Calculated properties

| Formula | Space group | System | Theory | Remark | Cell volume per atom [A^3/atom] | measured |
|---|---|---|---|---|---|---|
| trigonal WSSe | No. 156 | P3m1 configuration, 33% heteroatomic pairs | PET-MAD-S 1.6+D3(BJ) (machine-learned potential) | - | 19 | - |
| HgAsSb | P3m1 | - | r2SCAN | doubtful: it relaxed to a cell whose proportions differ from the given one's by over 8% | 27 | - |
| monoclinic Y4AuAsSe2 | No. 10 | +0.8% axial strain in the [010] direction | SevenNet-l3i5 (machine-learned potential) | - | 25 | - |
| Cu2GeP2 | I-42d | - | PBEsol | - | 16 | - |
| cubic PtN2 | No. 205 | - | r²SCAN+D3(BJ)+SOC | - | 9 | - |
| cubic KNbN2 | No. 227 | - | r2SCAN | - | 22 | - |
| hexagonal FeCoIn | No. 194 | - | PBEsol | - | 14 | - |
| orthorhombic AgCuHgGeSe4 | No. 40 | +1.2% axial strain in the [100] direction | r2SCAN | - | 25 | - |
| antiperovskite Ca3SnO | Pm-3m | +0.75% uniaxial strain along [111] | HSE06 | - | 23 | unstrained Ca3SnO (Pm-3m): volume = 22.59 Å³/atom (diffraction) |
| tetragonal InRuNi2C | No. 123 | - | r2SCAN | - | 12 | - |
| tetragonal Au4Cu3 | No. 139 | - | EAM (force field) | doubtful: it relaxed to a cell whose proportions differ from the given one's by over 8% | 15 | - |
| hexagonal ScRhGe | No. 189 | +0.8% axial strain in the [11-20] direction | HSE06 | - | 16 | - |
| orthorhombic Ru3Pd3Al5Sn | No. 35 | - | PBEsol | - | 14 | - |
| tetragonal Tl2SeCl4Br2 | No. 139 | biaxial ε∥ = -3%, (001) plane | r2SCAN | - | 28 | - |
| monoclinic C5H5NO3S | No. 14 | P = 6 GPa | MACE-MPA-0+D3(BJ) (machine-learned potential) | - | 8 | C5H5NO3S (P21/c) at ambient pressure: volume = 10.26 Å³/atom (298 K, diffraction) |
| tetragonal CaSc2Pt3 | No. 123 | -1.5% axial strain in the [001] direction | r2SCAN | - | 19 | - |
| monoclinic Zr2HfS4Se2 | No. 8 | - | r²SCAN+D3(BJ) | - | 24 | - |
| triclinic C12H10CuN12 | No. 2 | biaxial ε∥ = +0.75%, (001) plane | rVV10 | - | 11 | unstrained C12H10CuN12 (P-1): volume = 10.92 Å³/atom (293 K, diffraction) |
| C4H10N2S4 | P21/c | at 8 GPa | vdW-DF3-opt2 | doubtful: the k-mesh, or the interpolation on it, may be too coarse | 9 | - |
| tetragonal AuAlF5 | No. 85 | - | HSE06+D3(BJ) | - | 15 | - |
| orthorhombic MnB4 | No. 58 | +1.5% axial strain in the [100] direction | PET-OMat-S (machine-learned potential) | - | 7 | unstrained MnB4 (C2/m): volume = 7.33 Å³/atom (diffraction) |
| MgHg7O8 | Cm | - | SevenNet-l3i5 (machine-learned potential) | - | 17 | - |
| orthorhombic Sn3Ge2 | No. 44 | -0.5% axial strain in the [001] direction | GFN1-xTB (tight binding) | - | 29 | - |
| tetragonal CoPt3 | No. 139 | - | r2SCAN | - | 14 | CoPt3 (Pm-3m): volume = 14.06 Å³/atom (diffraction) |
| hexagonal WMoS4 | No. 187 | - | rev-vdW-DF2 | - | 18 | - |
| hexagonal Mg2NiAl | No. 194 | +1.5% axial strain in the [1-100] direction | r2SCAN | - | 17 | - |
| tetragonal Ni2Ir4GaAl | No. 123 | - | PBEsol | - | 13 | - |
| InYO2 | Pmmm | - | PBEsol | - | 14 | - |
| monoclinic Pd2BiSbAs2 | No. 4 | - | PBEsol | - | 21 | - |
| Hf4O4TeS3 | I4mm | I4mm order with 57% unlike pairs | r²SCAN+D3(BJ) | - | 16 | - |
| monoclinic HfV3Co4Si4 | No. 6 | - | PBEsol | - | 12 | - |
| tetragonal Tl2TeCl4Br2 | No. 139 | - | vdW-DF-cx | - | 30 | - |